DFT results

DFT-HSE06 predicts that Cd$_{2}$Cs$_{2}$Cu$_{2}$SSe$_{3}$ [Cm] has a theoretical smallest direct gap of 3.190 eV and a hole conductivity effective mass (directional harmonic mean) of 1.014 m_e.
DFT-PBEsol gives C$_{2}$H$_{8}$CdI$_{2}$N$_{4}$Te$_{2}$ [P2$_{1}$/c] a theoretical smallest direct gap of 2.293 eV.
GW (G0W0@r2SCAN) gives BaCu$_{2}$O$_{8}$Sr [P1] a theoretical smallest direct gap of 2.115 eV.
DFT-HSE06 predicts that AgHgKS$_{2}$ [C2/m] (-3% (010) biaxial strain) has a theoretical smallest direct gap of 1.238 eV, a total energy per atom referenced to zero strain of 5.414 meV/atom and a mean in-plane stress σ$_{∥}$ (positive = tensile) of -1.085 GPa.
rVV10 gives C3H3N7S3 [P-1] (at 4.5 GPa) a theoretical smallest direct gap of 0.519 eV.
DFT-HSE06 gives 2H-MoTe2 [P63/mmc] (+4.5% shear strain between [1-100] and [0001]) a theoretical smallest direct gap of 1.393 eV. Experiment gives MoTe2 (P63/mmc) a smallest direct gap of 1.06 eV (roughly, as the A exciton's energy, at an unstated temperature, by spectroscopic ellipsometry, on exfoliated multilayer flakes).
r2SCAN+D3(BJ) gives C$_{14}$H$_{12}$N$_{2}$S$_{4}$ [P$\bar{1}$] (under an applied pressure of 8 GPa) a theoretical smallest direct gap of 0.613 eV.
DFT-HSE06 predicts that GeAs2O7 [P63/m] (on the lattice of SiAs2O7) has a theoretical smallest direct gap of 5.262 eV.
SCAN predicts that Rb2K2CdBi2 [R-3m] (+1% biaxial strain in the (10-10) plane) has a theoretical smallest direct gap of 0.587 eV.
DFT-r2SCAN predicts that KAuS2 [Cmcm] has a theoretical smallest direct gap of 1.477 eV.
DFT-HSE06 gives Cu$_{2}$HgS$_{3}$SeSn [Cm] a theoretical smallest direct gap of 0.669 eV.
DFT-r2SCAN predicts that CdO$_{3}$Zr [R$\bar{3}$c] has a theoretical smallest direct gap of 3.042 eV.
rev-vdW-DF2 gives Sn4S3Se [Amm2] (at 1.5 GPa) a theoretical smallest direct gap of 0.433 eV. As measured, SnS0.75Se0.25 (alloy, orthorhombic, Pnma) has a smallest direct gap of 1.2 eV (film, UV-Vis transmission).
DFT-HSE06 predicts that Cd$_{4}$GeHfO$_{8}$ [C2/m] has a theoretical smallest direct gap of 2.393 eV.
DFT-HSE06 gives C$_{2}$Mg [P4$_{2}$/mnm] (+1.6% equibiaxial strain in (001), other strain components zero) a theoretical smallest direct gap of 4.121 eV, a median of the optical transition energies of 8.353 eV, a total energy per atom referenced to zero strain of 4.809 meV/atom and a mean in-plane stress σ$_{∥}$ (positive = tensile) of 3.742 GPa.
HLE17 gives O$_{6}$SnTa$_{2}$ [C2/c] a theoretical smallest direct gap of 2.254 eV.
evGW0@PBEsol gives MgAgGaTe3 [Cm] a theoretical smallest direct gap of 1.121 eV.
DD-r2SCANH predicts that 4H-S$_{2}$Sn [P6$_{3}$mc] (ε_[11$\bar{2}$0] = -1%, uniaxial) has a theoretical smallest direct gap of 2.808 eV and a median of the optical transition energies of 6.917 eV. Measurements on unstrained S2Sn (CdI2 type (C6), P-3m1) find a smallest direct gap of 2.88 eV (direct transition, optical absorption).
DD-RSH-CAM predicts that BrF$_{2}$Na [R$\bar{3}$m] (-2.4% (0001) biaxial strain) has a theoretical smallest direct gap of 5.812 eV and a median of the optical transition energies of 14.54 eV.
B1WC predicts that MgSnN2 [R-3m] has a theoretical smallest direct gap of 3.499 eV. In experiments on MgSnN2 (alloy, Fm-3m), the band gap is 2.3 eV.
HSE06+D3(BJ) gives AsFO [P2$_{1}$] (P1 starting geometry) a theoretical smallest direct gap of 5.748 eV and an energy relative to the P21 phase of 0.00 meV/atom.
DFT-r2SCAN gives Li$_{3}$S$_{3}$TeV [R3m] a theoretical smallest direct gap of 2.018 eV.
DFT-HSE06 gives InAl5PSb5 [P3m1] a theoretical smallest direct gap of 0.393 eV.
DFT (LDA) predicts that C22H18N4O6S2 [P21/c] (+1.5% uniaxial strain along [100], other dimensions held) has a theoretical smallest direct gap of 1.510 eV.
HSE12 predicts that Br$_{2}$La$_{2}$Sn [R$\bar{3}$m] (+2% equibiaxial strain in (0001), other strain components zero) has a theoretical smallest direct gap of 1.195 eV.
DFT-HSE06 predicts that ClIP$_{2}$Sr$_{4}$ [R$\bar{3}$m] (at the lattice parameters of Ca$_{4}$P$_{2}$ClI) has a theoretical smallest direct gap of 1.911 eV.
DFT-HSE06 gives Rb4CuAu3O8 [Cm] (remark: doubtful: two programs disagree under PBEsol) a theoretical smallest direct gap of 2.459 eV.
DFT-HSE06 gives BrCsO$_{3}$U [P2$_{1}$/m] (ε_[010] = +3%, uniaxial) a theoretical smallest direct gap of 3.508 eV.
HSEsol predicts that Cl$_{4}$Hf$_{2}$SeTe$_{3}$ [Cm] (at the lattice parameters of Hf$_{2}$Te$_{3}$SCl$_{4}$) has a theoretical smallest direct gap of 1.238 eV.
DD-RSH-CAM predicts that Br$_{5}$ClHfRb$_{2}$ [I4mm] has a theoretical smallest direct gap of 5.938 eV.
B3PW91 gives Ba2CuAgSb2 [P-6m2] (+1% uniaxial strain along [11-20]) a theoretical smallest direct gap of 1.314 eV.
PBEsol0 predicts that Pt$_{2}$Se$_{6}$Zr [C2/m] (-1.2% (001) biaxial strain) has a theoretical smallest direct gap of 1.796 eV.